crystal  space group  functional  remark  E_form [eV/atom]  experiment
ZrSnSe4  P2/m  r²SCAN+D3(BJ)  -  -0.95  -
Sc2GeSe  P3m1  r2SCAN  -  -1.31  -
SnPt2SSe5  P3m1  SevenNet-0 (machine-learned potential)  doubtful: it includes the strain energy of another functional's geometry  -0.37  -
CuPd4Se  C2/m  vdW-DF-cx  doubtful: it includes the strain energy of another functional's geometry  -0.09  -
trigonal Al₆NiRhW₄  #164  LDA  doubtful: it includes the strain energy of another functional's geometry  -0.31  -
TiNbGaC  P-6m2  r2SCAN  -  -0.79  -
cubic O₈TiZr₃  #215  PBEsol  -  -3.45  -
hexagonal Pt₃V  #194  SevenNet-0 (machine-learned potential)  -  -0.50  Pt3V (I4/mmm): formation enthalpy = -110 kJ/mol, or -0.284 eV/atom (direct synthesis calorimetry at 1473 K)
monoclinic BaH₆Te  #5  AM05  doubtful: it includes the strain energy of another functional's geometry  0.19  -
trigonal Ga₂PdPt₃Y₂  #156  N12  -  -0.99  -
CrNi2Al  Pm-3m  PBEsol  not the ground state  -0.21  -
monoclinic C₁₈H₁₀I₂O₂S₂  #14  TM  doubtful: it includes the strain energy of another functional's geometry  -0.09  -
tetragonal LuNi₂Si₃  #139  PBEsol  -  -0.76  -
Pb3Ni2S5  Cmmm  r²SCAN+rVV10  -  -0.41  -
rhombohedral Sb₂Te₃Y₂  #166  HSE06  doubtful: it includes the strain energy of another functional's geometry  -0.31  -
Mn4Ni5  I4/mmm  MACE-MPA-0 (machine-learned potential)  not the ground state  -0.05  -
WNbV2C3  R3m  r²SCAN+SOC  doubtful: it includes the strain energy of another functional's geometry  -0.44  -
monoclinic AuV₂  #12  PET-OMat-S (machine-learned potential)  -  -0.04  -
WPd8  I4/mmm  r2SCAN  -  -0.11  -
L12 Ni₃Si  -  SCAN  -  -0.47  formation enthalpy = -148.5 kJ/mol (L12)
Sr3Lu4O9  R3  BEEF-vdW  doubtful: it includes the strain energy of another functional's geometry  -3.30  -
orthorhombic FeNiSe₂  #58  MACE-MPA-0 (machine-learned potential)  -  -0.15  -
monoclinic MoTe₆Zr₂  #12  mBEEF  doubtful: it includes the strain energy of another functional's geometry  -0.60  -
trigonal Cd₄MgS₈Zn₃  #156  LDA  doubtful: it includes the strain energy of another functional's geometry  -0.89  -
tetragonal Al₂Mn  #123  RPA@PBEsol  doubtful: it includes the strain energy of another functional's geometry  -0.21  -
orthorhombic Co₂GeRuSi₂  #38  RPA@PBEsol  doubtful: it includes the strain energy of another functional's geometry  -0.20  -
tetragonal PdSb₃Ta₂  #115  HSE06  -  -0.23  -
tetragonal LaSn₂Ta₂  #139  PET-OMAD-S (machine-learned potential)  -  -0.22  -
monoclinic Bi₂O₁₀Te₃  #15  MACE-MPA-0 (machine-learned potential)  doubtful: it relaxed to a cell whose proportions differ from the given one's by over 8%  -1.25  -
rhombohedral C₂N₃Ti₄V  #160  PET-OMat-S (machine-learned potential)  -  -1.28  -
tetragonal La₂OSn  #129  HSE06  doubtful: it includes the strain energy of another functional's geometry  -2.03  -
Pb2BeZnSe4  Pmmm  r2SCAN  -  -0.28  -